Crystal & Symmetry & Case & Functional & Remark & Average volume per atom [A^3/atom] & measured \\
\hline
Pd5Cu & P-6m2 & - & DFT-PBEsol & - & 14.1 & - \\
B6LaY2 & R-3m, rhombohedral & +1% (0001) biaxial strain & mBEEF & - & 12.8 & - \\
AsBi2Ga3 & P4/mmm, tetragonal & - & PET-OMAD-S (machine-learned potential) & - & 22.6 & - \\
NbRu3O8 & C2/m & - & PET-MAD-S 1.6 (machine-learned potential) & - & 10.8 & - \\
Sb5Se4 & I4/m, tetragonal & - & DFT-PBEsol & - & 26.2 & - \\
Co2Ge & P-62m & - & r2SCAN+rVV10 & - & 11.5 & - \\
Mn3Se6V & R-3, rhombohedral & -0.8% (0001) biaxial strain & DFT (r2SCAN) & - & 20.7 & - \\
B2Ge2H12N2 & P21/c, monoclinic & - & r2SCAN+rVV10 & doubtful & 9.4 & - \\
trifluoroiodomethane & Cmc21, orthorhombic & - & PBEsol+D3 & - & 18.6 & - \\
B3ReU & P63/mmc, hexagonal & - & SevenNet-l3i5 (machine-learned potential) & - & 11.4 & volume 11.40 Å³/atom (diffraction) \\
C3KMnN3 & Fm-3m, cubic & - & DFT-PBEsol & - & 15.3 & C3KMnN3 (P21/c): volume 16.45 Å³/atom (293 K, diffraction) \\
vanadyl phosphate & P4/nmm, tetragonal & input structure in space group P4/n & PET-OMAD-S (machine-learned potential) & - & 11.9 & VPO5 (Pnma): volume 11.87 Å³/atom (diffraction) \\
C7H7N5O2S & P-1, triclinic & at 6 GPa & r2SCAN+D3(BJ) & - & 8.4 & C7H7N5O2S (P-1) at ambient pressure: volume 10.99 Å³/atom (296 K, diffraction) \\
Co3Ru2Si10 & R-3m, rhombohedral & - & AM05 & - & 13.4 & - \\
NaAg2AlF6 & Fm-3m & at 1.5 GPa & PET-OMat-S (machine-learned potential) & - & 12.8 & - \\
NSe2 & Im-3, cubic & - & r2SCAN+D3(BJ) & - & 23.1 & - \\